formula; symmetry; system; method; remark; volume [Å^3/atom]; experimental value
Pt6SiGe3; C2/m; -; r2SCAN+SOC; -; 15.8; -
Ca2BiIO6; R3; -; AM05; doubtful: it relaxed to a cell whose proportions differ from the given one's by over 8%; 15.2; -
SnWS2Se2; Cm; -; rVV10; -; 23.8; -
AlInGa2N2As2; Pm; +3% biaxial strain in the (001) plane; GGA-PBEsol; -; 17.8; -
ZrTi2Se6; R-3; +4.5% biaxial strain in the (0001) plane; r2SCAN+D3(BJ); -; 24.6; -
chalcopyrite AgAlS2; I-42d; at 0.5 GPa; r²SCAN; -; 21.1; AgAlS2 (I-42d) at ambient pressure: volume 20.80 Å³/atom (diffraction)
RhCu3; Cmmm; -; TM; -; 12.1; -
Rb2AgRhH6; P-3m1; -; WC; -; 16.0; -
InAl3AsSb3; R3m; -; r²SCAN; -; 29.0; -
Ga2Al2AsSb3; R3m; -; r2SCAN+SOC; -; 27.6; -
LaSn2Sb; P4/mmm; -; r²SCAN; -; 28.0; -
cubic Li3Bi; -; -; LDA; -; 17.6; -
Mg2Zr2Au2AgZn; P-4m2; -; GGA-PBEsol; -; 18.0; -
SnGeSi4; Cm; -; r²SCAN; -; 22.6; -
Hf2PtNiGe2; R3m; -; GGA-PBEsol; -; 17.6; -
Cu2ZnGeTe3Se; P1; -; r²SCAN; -; 25.8; -
Ba4ZnCd; Cmmm; -4.5% biaxial strain in the (001) plane; HSE; -; 43.5; -
MoNi3; Pm-3n; -; r2SCAN+rVV10; -; 11.6; MoNi3 (Pmmn): volume 11.90 Å³/atom (diffraction)
Li2Au2SnPbO4; C2; -; r²SCAN; -; 15.9; -
ZnO2; Pa-3; -; PET-MAD-S 1.6 (machine-learned potential); -; 9.7; -
TiMoRu3Ni3; P4mm; -; revTPSS; -; 12.7; -
Au2CdSnS3Te; Cm; -; r²SCAN; -; 26.6; -
zinc-blende BeS; F-43m; +1% biaxial strain in the (110) plane; r2SCAN+D3(BJ)-ATM; -; 14.5; -
Pt5Zn; C2/m; -; GGA-PBEsol; -; 14.7; -